PBEsol predicts that BeMg3SeTe3 (P3m1) has a C13 of 28.79 GPa, a C33 of 82.15 GPa, a C44 of 11.66 GPa, a Poisson's ratio (Voigt–Reuss–Hill average) of 0.342, a longitudinal sound speed in the polycrystalline material of 3.971 km/s and a v_t (polycrystal) of 1.947 km/s.

MACE-MPA-0 (machine-learned potential) gives AlCaInO4 (P2_1/m) a bulk elastic modulus of 63 GPa.

PBEsol gives CaO3Pb (C2/m) a harmonic mean of the directional hole effective masses of 2.315 m₀, a G_H of 26.25 GPa, an aggregate Young's modulus Y (VRH) of 72.16 GPa, a Poisson's ratio (Voigt–Reuss–Hill average) of 0.375 and a longitudinal sound speed in the polycrystalline material of 4.502 km/s.

optB88-vdW predicts that Li2MgCdN2 (R3m) has a ΔE_f of -0.61 eV atom⁻¹.

BEEF-vdW gives Pd2Si (P4/nmm) a volume of 15.1 A^3/atom. In experiments on Pd2Si (P-62m), the volume is 13.94 Å³/atom (diffraction).

GFN1-xTB (tight binding) gives ordered AlP0.75Sb0.25 (Amm2) a lowest zone-centre optic mode frequency (negative when imaginary) of 26.02 1/cm.

LDA predicts that Heusler ScPd2Sn (Fm-3m) has a volume of 16.7 A^3/atom. Experimentally, ScPd2Sn (Fm-3m) has a volume of 17.19 Å³/atom (diffraction).

PBEsol predicts that CuHf2Ru (Fm-3m) (-0.8% axial strain in the [110] direction) has a volume of 16.5 A^3/atom.

r²SCAN predicts that Ag3Se4V (P-43m) (remark: without LO-TO splitting) has a highest optical phonon frequency at Γ of 307 1/cm.

PBEsol gives Al3RuTa2 (R-3m) (constrained to the Hf2RuAl3 lattice) a density of states N(E) averaged over approximately E_F ± 0.2 eV of 0.765 states/eV per atom, a free-carrier plasma energy averaged over all directions of 3.806 eV, an intraband plasma frequency ω_p (E ∥ ab) of 4.033 eV, an ω_p ∥ c of 3.304 eV, a ⟨ρλ⟩ (orientational average) of 12.98 10⁻¹⁶ Ω m² and a (ρλ)_ab of 11.42 10⁻¹⁶ Ω m².

TASK predicts that Cl6HgPt (C2/m) (-3% axial strain in the [001] direction) has a calculated energy band gap of 1.78 eV.

r²SCAN gives ordered Sr0.5Ca0.5CO3 (R-3) (remark: doubtful: the cell and its end members may not have kept one structure) a mixing energy relative to CaCO3 and SrCO3 in the R-3c structure of -4.058 meV atom⁻¹.